DFT results

| compound | space group | system | method | remark | result | expt. |
|---|---|---|---|---|---|---|
| TaTiGe | P-62m | - | r2SCAN+rVV10 | doubtful: the average over energy may be far from the value at the Fermi level itself, and can even change the other way | DOS near E_F (about ±0.2 eV) 0.700 states/eV per atom | - |
| Al₃GaP₂As₂ | Amm2, No. 38 | +0.8% uniaxial strain along [100] | r2SCAN-L | - | mean atomic volume 22 A^3/atom | - |
| germanium | P4₃2₁2, No. 96 | +3% biaxial strain in the (001) plane | N12-SX | - | calculated direct gap E_g,dir 0.565 eV | - |
| zinc-blende silver(I) bromide | - | - | PBEsol | - | mean atomic volume 29 A^3/atom | AgBr (Fm-3m): volume 24.04 Å³/atom (diffraction) |
| PbGe₉ | I4̄m2, No. 119 | - | vdW-DF-cx | - | ΔE_f 0.1 eV/atom | - |
| Y₅Ga | P4/mmm, No. 123 | - | PBEsol | - | (ρλ)_c 16.72 10⁻¹⁶ Ω m²; Poisson's ratio (Voigt–Reuss–Hill average) 0.258; longitudinal wave speed c_L in a polycrystal 4.032 km/s; polycrystalline transverse sound velocity 2.302 km/s; Debye characteristic temperature from elastic data 250.4 K | - |
| NaLi₂N | I4̄m2, No. 119 | - | WC | - | minimum optical phonon frequency ω_min at the Γ point (imaginary modes negative) 172.4 cm-1 | - |
| Ta₅Rh | P4/mmm, No. 123 | +2% biaxial strain in the (001) plane | HSE06 | - | minimum optical phonon frequency ω_min at the Γ point (imaginary modes negative) 67.04 cm-1 | - |
| Ti3Co2Ag3 | P-62m | - | SG4 | - | mean atomic volume 15 A^3/atom | - |
| GeSe2 | C222 | on the lattice of SiSe2 | optB88-vdW | - | DOS near E_F (about ±0.2 eV) 0.229 states/eV per atom; average electron speed at the Fermi level 2.721 10⁵ m/s | - |
| Ti3C2Ge | P63/mmc | - | SevenNet-l3i5 (machine-learned potential) | - | mean atomic volume 12 A^3/atom | - |
| NaBaLaBr6 | P3 | - | MACE-MPA-0 (machine-learned potential) | - | G_Hill 12.67 GPa; Hill-averaged Young's modulus 33.00 GPa; elastic constant C11 40.93 GPa; elastic constant C12 17.82 GPa; elastic constant C13 22.99 GPa; elastic constant C33 42.39 GPa | - |
| In₂STe₂ | I4₁md, No. 109 | - | HSE06 | - | calculated direct gap E_g,dir 1.856 eV | - |
| CaSiO3 | Imma | - | HSE06 | - | density ρ 4.250 g/cm³; average nearest-neighbor distance ⟨d_NN⟩ 1.906 angstrom; cell length a 5.045 angstrom; unit-cell parameter b 7.117 angstrom; unit-cell parameter c 5.056 angstrom; average of the 6 shortest interatomic distances from the Si site 1.788 angstrom | CaSiO3 (wollastonite 1A, P-1): density 2.9 g/cm³ (X-ray density) |
| LiTaN₂ | R3̄m, No. 166 | - | PBEsol | - | minimum optical phonon frequency ω_min at the Γ point (imaginary modes negative) 128.4 cm-1; direction-averaged optical dielectric constant 9.827; polarization-averaged long-wavelength refractive index 3.135 | - |
| NiAg₂Cu₃ | P2/m, No. 10 | - | optB86b-vdW | - | mean atomic volume 13 A^3/atom | - |
| TlAsF6 | R-3 | +3% biaxial strain in the (11-20) plane, other dimensions held | r2SCAN | - | calculated direct gap E_g,dir 5.754 eV | - |
| Al₂GaB₂P₅ | Cm, No. 8 | +4.5% uniaxial strain along [010] | PET-OMAD-S (machine-learned potential) | - | minimum optical phonon frequency ω_min at the Γ point (imaginary modes negative) 102.9 cm-1 | - |
| Ag2CdGeS2Te2 | C2 | - | LDA | - | mean atomic volume 26 A^3/atom | - |
| Ca3WO6 | C2/m | +3% uniaxial strain along [100] | PET-MAD-S 1.6+D3(BJ) (machine-learned potential) | - | energy difference ΔE with respect to the unstrained lattice 6.991 meV per atom; applied uniaxial stress (σ > 0 for tension) 5.715 GPa | - |
| MgCdHgS3 | Imm2 | - | PBEsol | - | bulk modulus 59 GPa | - |
| Pt₃Pd₃Ge₂Si | Amm2, No. 38 | - | r2SCAN | - | DOS near E_F (about ±0.2 eV) 0.246 states/eV per atom | - |
| ZnCd₃O₄ | P4̄3m, No. 215 | - | AM05 | doubtful: it includes the strain energy of another functional's geometry | mixing energy relative to ZnO and CdO in the F4̄3m structure 13.45 meV per atom | - |
| Cu₄Si | I4/m, No. 87 | +2.25% uniaxial strain along [001] | WC | - | DOS near E_F (about ±0.2 eV) 0.269 states/eV per atom | - |
| Na2PdH6 | Fm-3m | - | PBEsol | - | ΔE_f -0.2 eV/atom | - |
| InAl₅As₃Sb₃ | P3m1, No. 156 | -0.5% biaxial strain in the (11-20) plane | PBEsol | - | calculated band gap E_g 0.3 eV | - |
| CaFe₂Si₂ | I4/mmm, No. 139 | - | SCAN+rVV10 | - | magnetic moment per atom 0.8 μB per atom | - |
| Mg₂STe | P3m1, No. 156 | at 4 GPa | PBE0 | - | calculated direct gap E_g,dir 3.167 eV | - |
| MoAu₂Cu | P4mm, No. 99 | - | SevenNet-l3i5 (machine-learned potential) | - | ΔE_f 0.2 eV/atom | - |
| Ba₂ScTaO₆ | P4/mmm, No. 123 | - | SOGGA | - | bulk modulus 161 GPa | - |
| Ga2Al3O8 | C2/m | - | r2SCAN | without LO-TO splitting | highest Γ-point phonon frequency 785 cm-1 | - |
| cadmium diphosphide | I4₁22, No. 98 | on the lattice of CdAs2 | HSE06 | - | calculated direct gap E_g,dir 1.665 eV | unstrained CdP2 (P43212): band gap 2.02 eV (single crystal, 293 K) |